Simulation summary

We ran DFT (PBEsol) on body-centered cubic tantalum metal and found that its highest Γ-point phonon frequency of the simulation cell is 169.0 cm⁻¹, its isotropic Poisson ratio (VRH) is 0.353, its polycrystalline longitudinal elastic wave velocity v_l is 4.200 km s⁻¹, its S-wave velocity of the polycrystalline material is 2.004 km s⁻¹ and its θ_D from elastic constants is 257.7 K. As measured, it has a Poisson's ratio of 0.35 (body-centered cubic), a longitudinal speed of sound of 4.1 km/s (bcc), a transverse speed of sound of 2.09 km/s (polycrystal) and a Debye temperature of 246 K. When 2H-carborundum (P63mc) is calculated with PET-MAD-S 1.6 (machine-learned potential), the volume per atom is 10 Å^3/atom. In experiments on it, the volume is 10.34 Å³/atom (diffraction). We ran DFT (PBE) on hcp scandium (under an applied pressure of 2 GPa) and found that its volume per atom is 24 Å^3/atom. When Sc (P63/mmc) at ambient pressure is measured, the volume is 24.97 Å³/atom (diffraction). We ran DFT-LDA on otavite (cadmium(II) carbonate) (under an applied pressure of 6 GPa) and found that its volume per atom is 10 Å^3/atom. In experiments on CdCO3 (R-3c) at ambient pressure, the volume is 11.39 Å³/atom (diffraction). We ran DFT (PBEsol) on β-lithium aluminide (+1.5% strain applied along the [111] axis) (remark: doubtful) and found that its ab-plane unscreened plasma frequency is 2.795 eV. We ran DFT (PBEsol) on hcp Mg (P63/mmc) (at 8 GPa) and found that its basal-plane resistivity due to electron-phonon scattering at 300 K is 2.984 μΩ-cm, its phonon contribution to the c-axis resistivity at 300 K is 2.649 μΩ-cm, its electron-phonon coupling constant λ is 0.171 and its electron MFP at 300 K is 35.29 nm. Experimentally, Mg (P63/mmc) at ambient pressure has a resistivity of 3.77 μΩ cm (single crystal, along c, 291 K) and an electron–phonon coupling constant of 0.35. Experimentally, Mg (hexagonal, P63/mmc) at ambient pressure has a resistivity of 4.5 μΩ cm (single crystal, in the basal plane, 298 K). We ran DFT (PBEsol) on Nb2TiC3 (P-3m1) and found that its volume per atom is 11 Å^3/atom. When Heusler SnAg2Li (Fm-3m) is calculated with DFT-LDA, the electronic density of states near the Fermi level (within about 0.2 eV) is 0.221 states/eV per atom and the mean Fermi velocity ⟨v_F⟩ is 12.46 10⁵ m/s. When AlBPSb (P3m1) (+0.8% strain applied along the [0001] axis) is calculated with PBE0, the calculated minimum vertical band gap is 2.760 eV. When rock-salt sodium fluoride ([110] axis strained by -3%, remaining dimensions unchanged) is calculated with GW (G₀W₀@PBEsol), the calculated band gap is 10.8 eV. Experiment gives unstrained NaF (Fm-3m) a band gap of 11.5 eV (approximate). When CsO3Br (R3m) is calculated with r2SCAN meta-GGA (remark: doubtful), the c lattice constant is 8.208 Å. In experiments on it, a = 6.506, c = 8.23 Å (298 K, X-ray powder diffraction). When hexagonal niobium diboride is calculated with rev-vdW-DF2, the heat of formation is -0.8 eV/atom. Measurements on it find a formation enthalpy of -246.9 kJ/mol (hexagonal). When ordered Mg0.75Zn0.25O (I4/mmm) is calculated with DFT (PBEsol), the elastic tensor component C33 is 278.5 GPa, the elastic tensor component C44 is 127.0 GPa, the isotropic Poisson ratio (VRH) is 0.229, the polycrystalline longitudinal elastic wave velocity v_l is 8.371 km s⁻¹, the S-wave velocity of the polycrystalline material is 4.960 km s⁻¹ and the θ_D from elastic constants is 773.7 K. We ran DFT (PBEsol) on CaCP2 (R-3m) and found that its orientationally averaged effective hole mass (harmonic average) is 0.209 m0, its elastic tensor component C11 is 35.87 GPa, its elastic tensor component C12 is 27.79 GPa, its elastic tensor component C13 is 29.42 GPa and its elastic tensor component C33 is 67.54 GPa. When rock-salt lanthanum monosulphide is calculated with PET-OMat-S (machine-learned potential), the volume per atom is 25 Å^3/atom. Experimentally, LaS (Fm-3m) has a volume of 25.08 Å³/atom (diffraction). When TiZrGe (R3m) is calculated with DFT-LDA, the heat of formation is -0.3 eV/atom.